GGA-PBE predicts that a (001) thin film of indium (In) (approximately 12 Å thick, with Mg on the outermost In sites) has a work function of 3.35 eV.
r²SCAN gives the (112̄0) surface plane of MnFeNi (No. 156) (6.1 Å slab) (remark: doubtful) a N(E) within ~0.2 eV of EF of 1.468 states/eV per atom.
r²SCAN predicts that diamond cubic silicon (No. 227) has an average volume per atom of 20.1 A^3/atom. Experiment gives it a volume of 20.02 Å³/atom (diffraction).
GGA-PBE gives a bismuth dopant on a germanium site in hafnium germanate (HfGeO₄) (No. 65) (substitution level 1/4) (remark: doubtful) a net spin magnetisation per cell of 0.259 μ_B and a highest spin moment of any atom of 0.052 μ_B.
SevenNet-0 (machine-learned potential) predicts that In₃NAsSb (No. 156) has an average volume per atom of 26.4 A^3/atom.
LDA (VWN) predicts that the (001) surface plane of α-molybdenum disilicide (No. 139) (3.9 Å slab) (remark: doubtful: it includes the strain energy of another functional's geometry) has an E_surf of 2.60 J/m².
GGA-PBE gives a neutral S vacancy (next to 2 Hf and 1 Ti) in a sheet of Hf2ZrTiS8 (36-atom cell) a calculated widest DOS gap near the Fermi level EF of 1.147 eV and a calculated electronic gap between occupied and empty levels of 0.000 eV.
HSE06@PBE predicts that the (112̄0) surface plane of wurtzite cadmium selenide (No. 186) (4.3 Å slab) has an electron affinity χ of 3.55 eV. When CdSe (hexagonal, P63mc) is measured, the electron affinity is 4.95 eV.